{"compound": "Be2LaScO5", "space_group": "Cc", "method": "HSEsol", "calculated band gap E_g [eV]": 5.84}
{"compound": "monoclinic InGaO3", "space_group": "C2/m", "system": "(100) surface, 19.1 Å film", "method": "HSE06@PBE", "remark": "doubtful: differences from other cells or methods may come from unequal k-meshes, smearings or other settings", "calculated band gap E_g [eV]": 3.34, "observed": "bulk InGaO3 (β-Ga2O3 type, C2/m): band gap 3.3 eV (approximate)"}
{"compound": "CuPt-ordered GaP0.5As0.5", "space_group": "R3m, #160", "system": "(11-20) face, film 4.0 angstroms in thickness", "method": "PBE+D3(BJ)+SOC", "calculated band gap E_g [eV]": 1.79, "observed": "bulk GaP0.5As0.5 (alloy, F-43m): band gap 2.0 eV (300 K)"}
{"compound": "orthorhombic CdPbSn2SeTe3", "space_group": "Pmmm, #47", "method": "DFT-r2SCAN", "calculated band gap E_g [eV]": 0.00}
{"compound": "hexagonal SnSSe", "space_group": "P6_3mc, #186", "system": "2D form, 2-layer-thick film", "method": "HSE06@PBE", "calculated band gap E_g [eV]": 1.32, "observed": "SnSSe (alloy, P-3m1): band gap 1.59 eV (nanostructure, diffuse reflectance)"}
{"compound": "Cd2I3Cl", "space_group": "R-3m", "system": "sheet, 3 layers", "method": "MS2", "calculated band gap E_g [eV]": 2.38}
{"compound": "rhombohedral SnPbSSe", "space_group": "R3m, #160", "system": "(11-20) face, film 12.6 angstroms in thickness", "method": "DFT-HSE06", "calculated band gap E_g [eV]": 1.65}
{"compound": "diamond-cubic Ge", "space_group": "Fd-3m", "system": "(110) surface, 10.1 Å film, hydrogen-capped", "method": "DFT-PBE", "calculated band gap E_g [eV]": 0.56}
{"compound": "L12 Fe3Al", "system": "(111) face, film 10.4 angstroms in thickness", "method": "DFT-PBE", "calculated band gap E_g [eV]": 0.00, "observed": "bulk Fe3Al (Fm-3m): band gap 0 eV (metallic, no gap)"}
{"compound": "Cu3NbSe3S", "space_group": "R3m", "method": "DFT-HSE06", "calculated band gap E_g [eV]": 2.29}
{"compound": "trigonal PbGeCTe", "space_group": "P3m1, #156", "system": "2D form, 3-layer-thick film", "method": "DFT (LDA)", "calculated band gap E_g [eV]": 0.00}
{"compound": "PdSe2", "space_group": "Pa-3", "method": "HSEsol", "calculated band gap E_g [eV]": 0.00, "observed": "PdSe2 (orthorhombic, Pbca): band gap 0.4 eV (polycrystal, thermal gap, p-type)"}
{"compound": "Ti2NiSn", "space_group": "Ama2", "system": "(100) surface, 4.6 Å film", "method": "DFT-PBE", "calculated band gap E_g [eV]": 0.00}
{"compound": "monoclinic BiSb3Te6", "space_group": "Cm, #8", "system": "2D form, 1 ML", "method": "HSEsol", "calculated band gap E_g [eV]": 1.09, "observed": "bulk BiSb3Te6 (alloy, R-3m): band gap 0.17 eV (FTIR absorption edge)"}
{"compound": "zircon (ZrSiO4)", "method": "DFT-PBE", "calculated band gap E_g [eV]": 4.74, "observed": "band gap 6.5 eV (body-centred tetragonal, approximate)"}
{"compound": "Be2SeS", "space_group": "P-4m2", "method": "HSE06@PBE", "calculated band gap E_g [eV]": 3.40}
{"compound": "TiGe2O6", "space_group": "C2", "system": "(001) surface, 17.3 Å film", "method": "LAK", "calculated band gap E_g [eV]": 4.33}
{"compound": "trigonal ZnSiN2", "space_group": "P3m1, #156", "system": "(11-20) face, film 4.6 angstroms in thickness", "method": "HSE06@PBE", "calculated band gap E_g [eV]": 2.49}
{"compound": "NbW", "space_group": "Cmme", "system": "(010) surface, 9.1 Å film", "method": "DFT-PBEsol", "calculated band gap E_g [eV]": 0.00}
{"compound": "2H-ZnSe", "method": "HSE06@PBE", "calculated band gap E_g [eV]": 2.42, "observed": "band gap 2.8 eV (wurtzite, 0 K, direct)"}
{"compound": "monoclinic Sn2Sb2SeTe4", "space_group": "Cm, #8", "method": "DFT-r2SCAN", "remark": "doubtful: the gap is so narrow that the bands may be crossed or inverted", "calculated band gap E_g [eV]": 0.06}
{"compound": "cubic SrF2", "space_group": "Fm-3m", "system": "(110) surface, 4.1 Å film", "method": "HSE06@PBE", "calculated band gap E_g [eV]": 7.77}
{"compound": "Ge7SnSi2", "space_group": "Imm2", "method": "PBE0@PBE", "calculated band gap E_g [eV]": 1.27}
{"compound": "orthorhombic ordered Ge0.5Si0.5O2", "space_group": "C222_1, #20", "system": "(110) face, film 5.0 angstroms in thickness", "method": "WC", "calculated band gap E_g [eV]": 4.18}
{"compound": "Al2PAs", "space_group": "Cm", "system": "(010) surface, 17.9 Å film", "method": "PBE0@PBE", "calculated band gap E_g [eV]": 2.38}
{"compound": "trigonal Al3ScO6", "space_group": "P-3m1, #164", "system": "(10-10) face, film 5.4 angstroms in thickness", "method": "DFT-HSE06", "calculated band gap E_g [eV]": 4.63}
{"compound": "rhombohedral ReSTe", "space_group": "R3m, #160", "system": "2D form, 1 ML", "method": "r²SCAN+rVV10", "calculated band gap E_g [eV]": 0.00}
{"compound": "monoclinic Ni2Co3Si10", "space_group": "C2/m, #12", "system": "(001) face, film 8.0 angstroms in thickness", "method": "DFT (LDA)", "calculated band gap E_g [eV]": 0.00}
{"compound": "monoclinic ZnSiO3", "space_group": "C2/m, #12", "system": "(100) face, film 17.8 angstroms in thickness", "method": "DFT (LDA)", "calculated band gap E_g [eV]": 1.58}
{"compound": "GaPO4", "space_group": "I-4", "system": "(100) surface, 7.4 Å film", "method": "DFT-HSE06", "calculated band gap E_g [eV]": 5.02, "observed": "bulk GaPO4 (P3121): band gap 7.1 eV"}
{"compound": "rhombohedral ordered InP0.4As0.6", "space_group": "R3m, #160", "method": "rev-vdW-DF2", "calculated band gap E_g [eV]": 0.00, "observed": "InP0.4As0.6 (alloy, F-43m): band gap 0.79 eV (film, 77 K, photoluminescence)"}
{"compound": "monoclinic GeSi5", "space_group": "P2_1/m, #11", "method": "GW (G₀W₀@PBE)", "calculated band gap E_g [eV]": 1.00}